Computed values

LDA predicts that beta-Ga<sub>2</sub>O<sub>3</sub> has a calculated band gap E<sub>g</sub> of 1.89 eV. Experimentally, it has a band gap of 4.6 eV (beta, monoclinic, powder, 300 K, diffuse reflectance).

PBE gives C (Fd-3m) ((001)-plane biaxial strain: -1.5%, cell clamped out of plane) a calculated band gap E<sub>g</sub> of 3.99 eV. When C (diamond, Fd-3m) is measured, the band gap is 5.47 eV (undoped).

r2SCAN predicts that GeBi2Sb2Te7 (P3m1) has a calculated band gap E<sub>g</sub> of 0.42 eV.

GW (G0W0 from PBE) predicts that Mg3SbH3 (Pm-3m) has a calculated band gap E<sub>g</sub> of 2.35 eV.

HSE06 predicts that LiIO<sub>3</sub> (P6<sub>3</sub>) (uniaxially strained by +3% along [0001]) has a calculated band gap E<sub>g</sub> of 4.69 eV. Experiment gives unstrained LiIO3 (P63) a band gap of 4.0 eV (room-temperature experimental gap).

optB86b-vdW gives ReSnS<sub>4</sub> (P-6m2) (at a pressure of 1 GPa) a calculated band gap E<sub>g</sub> of 0.00 eV.

HSE06 gives MoSSe (P-6m2) a calculated band gap E<sub>g</sub> of 1.13 eV. In the lab, MoSSe (P3m1) shows a band gap of 1.96 eV (film, 1 layer, 13 K, scanning tunnelling spectroscopy).

HSE06 predicts that a sheet of As has a calculated band gap E<sub>g</sub> of 0.82 eV.

HSE06 gives ZnGeN<sub>2</sub> (R3m) a calculated band gap E<sub>g</sub> of 0.33 eV. Experiment gives ZnGeN2 (Pna21) a band gap of 3.2 eV.

LDA predicts that AlScN<sub>2</sub> (R-3m) has a calculated band gap E<sub>g</sub> of 0.62 eV.

LDA gives Al<sub>8</sub>YRb (C2/m) (in the KYAl<sub>8</sub> lattice) a calculated band gap E<sub>g</sub> of 0.00 eV.

PBE predicts that Re<sub>7</sub>W (P2/m) (in the WMo<sub>7</sub> lattice) has a calculated band gap E<sub>g</sub> of 0.00 eV.

PBE gives HfZr7N8 (I4/mmm) (+2% uniaxial strain along [100], other dimensions held) a calculated band gap E<sub>g</sub> of 0.00 eV.

HSE06@PBE predicts that ZrGeSi<sub>2</sub>O<sub>8</sub> (P3) (at a pressure of 8 GPa) has a calculated band gap E<sub>g</sub> of 6.57 eV.

GLLB-SC predicts that Ti<sub>2</sub>ZrHfO<sub>8</sub> (C2/m) (-2.25% strain along the [001] axis, no transverse cell relaxation) has a calculated band gap E<sub>g</sub> of 4.27 eV.

PBE0 predicts that Al<sub>2</sub>Se<sub>2</sub>ClBr (Pmm2) (biaxially strained by +2.4% in the (001) plane) has a calculated band gap E<sub>g</sub> of 2.99 eV.

LDA predicts that CsHgSbSe3 (Cmc21) (+2% biaxial strain in the (100) plane, other dimensions held) has a calculated band gap E<sub>g</sub> of 0.85 eV. As measured, unstrained CsHgSbSe3 (Cmcm) has a band gap of 1.6 eV (powder, diffuse reflectance).

GW (G0W0 from PBE) gives AlSc<sub>2</sub>N<sub>3</sub> (I-4m2) a calculated band gap E<sub>g</sub> of 3.17 eV.

HSEsol predicts that Ta2O5 (Pmm2) (-1.2% uniaxial strain along [010]) has a calculated band gap E<sub>g</sub> of 3.50 eV. When unstrained Ta2O5 (Amm2) is measured, the band gap is 4.0 eV (powder, diffuse reflectance).

GFN1-xTB (tight binding) predicts that TiS<sub>2</sub> (Fm-3m) (at a pressure of 4 GPa) has a calculated band gap E<sub>g</sub> of 0.00 eV. In the lab, TiS2 (C6 (CdI2 type), P-3m1) at ambient pressure shows an optical gap of 0.7 eV (298 K, near-stoichiometric, slightly Ti-rich).

HSE06@PBE gives Zn<sub>3</sub>CdS<sub>4</sub> (Amm2) a calculated band gap E<sub>g</sub> of 2.93 eV. When Cd0.25Zn0.75S (alloy, P63mc) is measured, the band gap is 3.2 eV (film, optical absorption).

LAK predicts that B<sub>5</sub>AlN<sub>4</sub>P<sub>2</sub> (Cm) has a calculated band gap E<sub>g</sub> of 0.00 eV.

PBE gives CoRu (Cmme) a calculated band gap E<sub>g</sub> of 0.00 eV.

r²SCAN+rVV10 predicts that TaZn3 (Pm-3m) has a calculated band gap E<sub>g</sub> of 0.00 eV.